Simulation summary

Task: estimate the PBE result for tetragonal MgCu₂ (space group I4/mmm) (-1.5% [100] uniaxial strain).
Answer: theoretical band-gap energy 0.00 eV
Experiment gives unstrained MgCu2 (Fd-3m) a band gap of 0 eV (metallic, no gap).

Q: What does revPBE give for trigonal PbGe₂SnTe₅ (space group P3m1) (biaxially strained by -1% in the (0001) plane) (remark: doubtful)?
A: The D(E) averaged from about 0.2 eV below to about 0.2 eV above EF is 0.473 states/eV per atom.

Q: What does SevenNet-l3i5 (machine-learned potential) give for beta′-MgAg?
A: The atomic volume is 18.6 A^3/atom.
In the lab, it shows a volume of 18.16 Å³/atom (diffraction).

Task: estimate the PET-OMat-S (machine-learned potential) result for cubic NbP (space group Fm3̄m).
Answer: G_Hill 78.94 GPa, Young's modulus (Voigt–Reuss–Hill average) 207.2 GPa, E − E(I41md) 402.3 meV atom⁻¹, VRH Poisson's ratio 0.312, aggregate compressional wave velocity VP 6.809 km/s and polycrystalline shear wave velocity 3.558 km/s

Q: What does r2SCAN give for orthorhombic SnGeSi (space group Imm2) (biaxially strained by +0.8% in the (100) plane)?
A: The atomic volume is 25.7 A^3/atom.

Task: estimate the PBE result for rhombohedral Fe₅CuSe₆ (space group R3̄) (biaxially strained by +0.5% in the (0001) plane).
Answer: D(E) averaged from about 0.4 eV below to about 0.4 eV above EF 0.959 states/eV per atom, near-EF spin polarization -34.44 %, largest on-site spin moment 2.582 μB, strain-induced change in total energy 0.385 meV atom⁻¹ and ⟨σ∥⟩ (tension positive) 0.655 GPa

Q: What does PET-OMat-S (machine-learned potential) give for HfW2TiO8 (space group Pmmm) (-0.8% biaxial strain in the (010) plane) (remark: doubtful: it relaxed to a cell whose proportions differ from the given one's by over 8%)?
A: The atomic volume is 11.9 A^3/atom.

Task: estimate the optB88-vdW result for orthorhombic V₂W₂CN₃ (space group Pmm2).
Answer: D(E) averaged from about 0.2 eV below to about 0.2 eV above EF 0.310 states/eV per atom

Q: What does non-SCC DFTB (tight binding) give for wurtzite BN (+1% [112̄0] uniaxial strain)?
A: The strain-induced change in total energy is 1.306 meV atom⁻¹ and the uniaxial normal stress (compression negative) is 6.464 GPa.

Task: estimate the GFN1-xTB (tight binding) result for hexagonal InN (space group P6₃/mmc).
Answer: incompressibility 102 GPa
Experimentally, InN (wurtzite, P63mc) has a bulk modulus of 125 GPa (X-ray diffraction).

Q: What does PBEsol give for a sheet of W2MoS5Se (remark: doubtful)?
A: The ionization energy is 5.55 eV.

Q: What does PBE give for tetragonal YScAl₂O₆ (space group I4̄2m)?
A: The directional harmonic mean hole mass ⟨1/mh*⟩⁻¹ is 1.108 m_e.